We ran HSE06 on Ga2AlBN4 (P-42m) and found that its volume is 10 Å³/atom. When BaCa3O4 (Cmmm) is calculated with PBEsol, the volume is 15 Å³/atom. When CsRb2Br3F6 (C2/m) is calculated with PBEsol+D3, the volume is 27 Å³/atom. When InSbS4 (P2/m) is calculated with LDA, the volume is 21 Å³/atom. We ran MACE-MPA-0 (machine-learned potential) on Ba3GaO5 (I4/mcm) and found that its volume is 18 Å³/atom. We ran Stillinger-Weber (force field) on CdZnSeTe (R3m) (+0.8% biaxial strain in the (10-10) plane) and found that its volume is 28 Å³/atom. We ran PET-MAD-S 1.6 (machine-learned potential) on CuMgZnAlS4 (I-4) and found that its volume is 20 Å³/atom. When ScBiS2 (C2/c) (ε_[010] = -1.6%, uniaxial) is calculated with MACE-MPA-0 (machine-learned potential), the volume is 25 Å³/atom. When CsRbTeF6 (P3) ((0001) in-plane biaxial strain of -0.5%) is calculated with PBEsol, the volume is 19 Å³/atom. When Ba2CaAl2As4 (C2/m) is calculated with PBEsol, the volume is 26 Å³/atom. When Au (Fm-3m) is measured, the volume is 16.88 Å³/atom (293 K, diffraction). We ran r2SCAN on gold and found that its volume is 18 Å³/atom. We ran r²SCAN-L on TiRhPtAl (I-4m2) and found that its volume is 15 Å³/atom. When In3GaAs2Bi2 (Pmm2) is calculated with r2SCAN, the volume is 32 Å³/atom. When Co2AlSi (Fm-3m) ((110) in-plane biaxial strain of +0.8%) is calculated with LDA, the volume is 11 Å³/atom. When Cd5ZnSe2Te4 (P3m1) is calculated with PBEsol, the volume is 31 Å³/atom. We ran r²SCAN+D3(BJ)+SOC on ZrTi2AgN (P4/mmm) (ε_[110] = -1%, uniaxial) and found that its volume is 15 Å³/atom.